DFT results

At the hybrid DFT (HSE06) level, InScN2 (P3m1) (on the lattice of InGaN2) shows a computed band gap of 2.74 eV.
According to DFT (LDA), rhombohedral PtPdSTe (R3m) has an electronic density of states near the Fermi level (within about 0.2 eV) of 0.560 states/eV per atom and an average vF of 5.551 10⁵ m/s.
At the PET-OMat-S (machine-learned potential) level, monoclinic GeSi2N4 (Pm) (-1.2% (001) biaxial strain) shows an elastic strain energy of 4.090 meV per atom and an average in-plane stress (tensile positive) of -4.897 GPa.
According to DFT-PBEsol, monoclinic Ga5P2As2Sb (Cm) (+1% (001) biaxial strain) has a hole eff. mass (directional harmonic avg.) of 0.093 m_0, an elastic strain energy of 1.704 meV per atom and an average in-plane stress (tensile positive) of 1.299 GPa.
At the DFT (LDA) level, orthorhombic FeCoPtNi (Pmmm) (+2.4% (010) biaxial strain) shows an electronic density of states near the Fermi level (within about 0.2 eV) of 0.798 states/eV per atom, an average vF of 3.436 10⁵ m/s, a spin polarization P close to the Fermi level of -38.77 % and a maximum spin magnetic moment on a single atom of 2.808 μ_B.
At the DFT-PBEsol level, Al3PAsSb (P3m1) shows a bulk modulus K of 68 GPa.
According to DFT-PBE, Zn2HfSnN4 (Pc) (at 8 GPa) has a me* of 0.22 m_0.
In the lab, Y3Ru (Pnma) shows a = 7.325, b = 9.256, c = 6.337 Å (single crystal, single-crystal X-ray diffraction, on the paper's own axes). At the DFT-PBEsol level, orthorhombic Y3Ru (Pnma) shows a lattice parameter a of 7.229 Å, a unit-cell parameter b of 9.070 Å, a cell parameter along the c axis of 6.253 Å, a ρ of 5.959 g/cc, a ⟨dNN⟩ of 2.756 Å and a shortest bond length from Y to its first coordination sphere of 2.695 Å.
In experiments on SiO2 (P3221), the volume is 12.57 Å³/atom (diffraction). According to revPBE, alpha-quartz SiO2 has an atomic volume of 13.4 A^3/atom.
At the PBE0@PBE level, tetragonal Rb2SnBrClI4 (I4mm) shows a computed band gap of 1.97 eV.
According to DFT (r2SCAN), SrBiO3 (P21/c) (+1.5% biaxial strain in the (001) plane) has an elastic strain energy of 4.739 meV per atom and an average in-plane stress (tensile positive) of 3.447 GPa.
According to DFT (LDA), orthorhombic CuGaZn (Pmmm) (keeping the CuGaAl lattice) has an electronic density of states near the Fermi level (within about 0.2 eV) of 0.337 states/eV per atom and an average vF of 10.21 10⁵ m/s.
At the DFT (LDA) level, Tl2Ba2CuO6 (I4/mmm) (remark: doubtful) shows an electronic density of states near the Fermi level (within about 0.4 eV) of 0.137 states/eV per atom.
At the SevenNet-l3i5 (machine-learned potential) level, cubic KNaZn2F6 (Fm-3m) (+1.5% [001] uniaxial strain) shows an elastic strain energy of 0.951 meV per atom and a uniaxial stress σ (positive in tension) of 1.456 GPa.
At the PBE+D3(BJ) level, monoclinic TiMoTe4 (P2_1/m) (+3% (001) biaxial strain) shows a lattice parameter a of 6.542 Å, a unit-cell parameter b of 3.637 Å, a cell parameter along the c axis of 13.15 Å, a ρ of 7.013 g/cc, a ⟨dNN⟩ of 2.742 Å and a shortest bond length from Te to its first coordination sphere of 2.689 Å.
At the DFT-PBEsol level, orthorhombic InCuO (Aem2) (-1% [100] uniaxial strain) (remark: doubtful) shows a uniaxial stress σ (positive in tension) of -0.114 GPa.
At the PET-OMat-S (machine-learned potential) level, trigonal In2GaAl3P6 (P3m1) (remark: without LO-TO splitting) shows a highest Γ-point phonon frequency of 447 1/cm.
According to PET-MAD-S 1.6 (machine-learned potential), AuBiSn2 (P-3m1) has a frequency of the lowest Γ-point optical mode (negative values denote imaginary frequencies) of 33.93 1/cm.
According to DFT (r2SCAN), Ni (spin-unpolarized) (remark: doubtful: it includes the strain energy of another functional's geometry) has a total energy relative to the FM-initialised calculation of 112.6 meV per Ni atom.
According to DFT-PBE, an isolated sheet of GeBiSbTe4 (under an in-plane biaxial strain of +2%) (remark: doubtful) has an E_vac − E_VBM of 4.77 eV.
As measured, unstrained PbS (rocksalt, Fm-3m) has a smallest direct gap of 0.41 eV (300 K). At the LDA+SOC level, galena (PbS) (Fm-3m) (+2.4% axial strain along [001] at fixed cross-section) (remark: doubtful: the gap is so narrow that the bands may be crossed or inverted) shows a computed minimum vertical band gap of 0.017 eV.
According to DFT-PBEsol, hexagonal Hf2NbMoN4 (P-6m2) (-0.5% (0001) biaxial strain) has a lattice parameter a of 2.984 Å, a cell parameter along the c axis of 11.02 Å, a ρ of 11.76 g/cc, a ⟨dNN⟩ of 2.188 Å, a shortest bond length from Nb to its first coordination sphere of 2.184 Å and a maximum first-shell bond length around niobium of 2.184 Å.
According to DFT-PBE, monoclinic Ni2InSb (P2_1) has a lattice parameter a of 4.962 Å, a unit-cell parameter b of 5.198 Å, a cell parameter along the c axis of 5.254 Å, a ρ of 8.724 g/cc, a ⟨dNN⟩ of 2.606 Å and an interaxial angle β in the conventional cell of 96.09 deg.
At the DFT-PBE level, cubic Hf4Co7Ge6 (Im-3m) shows a ΔEf of -0.59 eV per atom.
According to PBE+U, cubic Pb2ZrTiO6 (Fm-3m) has a computed band gap of 2.51 eV.
According to SCAN, tetragonal BaAl2TiO6 (P4/mmm) has a hole eff. mass (directional harmonic avg.) of 1.879 m_0.
When Nb3Ge (Pm-3n) is measured, the density is 8.47 g/cm³ (β-W type, X-ray density) and a = 5.167 Å (Cr3Si type, Ge-rich limit of homogeneity range). At the DFT-PBE level, A15 Nb3Ge shows a ρ of 8.489 g/cc, a ⟨dNN⟩ of 2.657 Å, a lattice parameter a of 5.161 Å and an average distance from the Ge site to its 12 nearest neighbors of 2.885 Å.
In the lab, ZrO2 (monoclinic, P21/c) shows a smallest direct gap of 5.3 eV (electron energy loss spectroscopy). At the GW (G0W0@LDA) level, rutile-type ZrO2 shows a computed minimum vertical band gap of 5.253 eV.
According to PET-OMat-S (machine-learned potential), monoclinic Li5SbO5 (C2/m) (-1.5% [001] uniaxial strain) has an elastic strain energy of 1.388 meV per atom and a uniaxial stress σ (positive in tension) of -2.971 GPa.
At the LDA (VWN) level, MgZnTe2 (P3m1) shows a computed band gap of 1.02 eV.
At the hybrid DFT (HSE06) level, hexagonal MoSeTe (P-6m2) (+1.5% [1-100] uniaxial strain) shows a computed band gap of 0.83 eV.
At the PET-OMat-S (machine-learned potential) level, orthorhombic TiSi2O6 (C222) shows an atomic volume of 16.0 A^3/atom.